Computed values

formula, space group, case, experiment, theory, calculated bandgap [eV]
WIr₂, Cmcm, -, -, HISS, 0.00
α-Ti, P6₃/mmc, under uniaxial strain of -0.5% in the [11-20] direction, "unstrained Ti (P63/mmc): band gap 0 eV (a metal, no gap)", TM, 0.00